Computed values

compound	space group	system	measured	functional	remark	volume [Å3/atom]
Pb3Zn2Te5	R-3m	-	-	GGA-PBEsol	-	29
PtSnTi2S8	P3m1, No. 156	-2.4% (0001) biaxial strain	-	GFN1-xTB (tight binding)	doubtful: it relaxed to a cell whose proportions differ from the given one's by over 8%	17
KAuCdS2	P2/c	-	-	r²SCAN	-	26
rutile VO2	P42/mnm	-0.75% uniaxial strain along [110]	unstrained VO2 (P42/mnm): volume 9.77 Å³/atom (diffraction)	MACE-MPA-0 (machine-learned potential)	-	10
MgGaInO4	R3m, No. 160	+1.6% (0001) biaxial strain	-	r²SCAN	-	12
PdNiCo10Mn8	I4/mmm, No. 139	+2.4% (001) biaxial strain	-	GGA-PBEsol	-	11
Ba2OTe	P4/nmm, No. 129	-	volume 31.49 Å³/atom (200 K, diffraction)	MACE-MPA-0+D3(BJ) (machine-learned potential)	-	32
MnGe	P213	+2% biaxial strain in the (111) plane	-	r²SCAN	doubtful	14
sodium hexafluorotantalate	P42/mcm, No. 132	-	-	r²SCAN	-	14
InGa3P2As2	Cm	-	-	MACE-MPA-0 (machine-learned potential)	-	24
CuPd2Pt3	P-3m1, No. 164	P = 3 GPa	-	GGA-PBEsol	-	14
Rh5Ru5Cr2	P-4m2, No. 115	-	-	r²SCAN	-	13
PbRhHfLi	F-43m, No. 216	-	-	optB88-vdW	-	18
C10H2F4O2Se	P-1, No. 2	-	-	r2SCAN+D3(BJ)	-	12
ordered Hf0.2Ti0.8S2	P-3m1, No. 164	-1.5% (0001) biaxial strain	-	rev-vdW-DF2	-	19
Sn3Mg4	Immm, No. 71	P = 2 GPa	-	HSE	-	23
AgYSi	P63/mmc, No. 194	-	-	OFR2	-	20
Ir2Ni	P-3m1	-0.75% biaxial strain in the (11-20) plane	-	r²SCAN	-	13
cubic Sc2O3	Ia-3	-	volume 11.80 Å³/atom (diffraction)	GGA-PBEsol	-	12
ZnNi2IrSc4	R-3m, No. 166	uniaxial strain ε = -0.5% along [1-100]	-	r²SCAN	-	17
Ta8Si	I4/mmm, No. 139	-	-	r²SCAN	-	18
Sc2Rh4SnGe	P4/nmm	-	-	HSE	-	15
rock-salt VN	Fm-3m	at 16 GPa	VN (Fm-3m) at ambient pressure: volume 8.79 Å³/atom (diffraction)	MACE-MPA-0 (machine-learned potential)	-	8
Sr2SiCN4	C2/m, No. 12	-1.6% (001) biaxial strain	-	GGA-PBEsol	-	18
SnHgSeTe	P63mc, No. 186	P = 3 GPa	-	rev-vdW-DF2	-	30
Ge3AsO4F3	R3, No. 146	-	-	rev-vdW-DF2	-	17
Kr	Im-3m	-	-	vdW-DF3-opt1	-	43
V3Co	Pm-3n	-1% biaxial strain in the (110) plane	-	HSE	-	12
HgAgRbSe2	I-4m2, No. 119	-	-	PET-OMAD-S (machine-learned potential)	-	26
Zr3Co2Cu	P4/mmm	-	-	MACE-MPA-0 (machine-learned potential)	-	17
Cu2GeO3	Cc	-	-	SevenNet-l3i5 (machine-learned potential)	doubtful: it relaxed to a cell whose proportions differ from the given one's by over 8%	13
Au2Cr	I4/mmm, No. 139	uniaxial strain ε = +2.4% along [001]	-	GGA-PBEsol	-	16